First-principles data

Within DFT (PBEsol), GaFeO3 in R-3 is found to have a net moment of 0.0 μB/atom. In experiments on GaFeO3 (orthorhombic Pc2_1n, Pna21), the saturation moment per atom is 0.09 μB (ceramic, 5 K, vibrating sample magnetometry).
AuCrO2 in R-3m (on the lattice of AgCrO2) was studied in r2SCAN meta-GGA, where its net moment equals 0.8 μB/atom.
LiMnO2 in P2/c (+4.5% shear strain between [001] and [010]) was studied in rSCAN, where its net moment equals 0.0 μB/atom.
Within r2SCAN meta-GGA, Co₃Te₄ in Fd3̄m, No. 227 (under biaxial strain of +3% in the (001) plane, other dimensions fixed) is found to have a net moment of 0.2 μB/atom.
Within WC, PtNi in R3̄m, No. 166 is found to have a net moment of 0.5 μB/atom. Experimentally, PtNi (disordered, Fm-3m) has a saturation moment per atom of 0.25 μB (disordered, vibrating sample magnetometer).
Within r2SCAN meta-GGA, MnTaP₂ in P3̄m1, No. 164 is found to have a net moment of 0.6 μB/atom.
Within SCAN, TiAlO₃ in R3̄, No. 148 is found to have a net moment of 0.2 μB/atom.
Within revPBE, CoCu2 in P-3m1 is found to have a net moment of 0.5 μB/atom.
Within RPBE, SrMnO3 in I4/mcm is found to have a net moment of 0.0 μB/atom.
BaFe₂P₂I₂ in Immm, No. 71 (spin-polarized, FM) was studied in DFT (PBEsol), where its net moment equals 0.3 μB/atom.
ReMn₅Pt₂ in P4/mmm, No. 123 (+3% (001) biaxial strain) was studied in DFT (PBEsol), where its net moment equals 0.7 μB/atom.
RuCo₆ in Cmcm, No. 63 was studied in DFT (PBEsol), where its net moment equals 1.3 μB/atom.
FePtPdNi in Pmmm, No. 47 (uniaxial [001] strain of +2%) was studied in optB86b-vdW, where its net moment equals 1.2 μB/atom.
TiCr₄Re₂₄ in I4̄3m, No. 217 was studied in DFT (PBE), where its net moment equals 0.3 μB/atom.
Within r2SCAN meta-GGA, AgFeSnO4 in Pmc21 is found to have a net moment of 0.0 μB/atom.
Within PBE+U, AgCoP₂O₇ in P2₁, No. 4 is found to have a net moment of 0.0 μB/atom.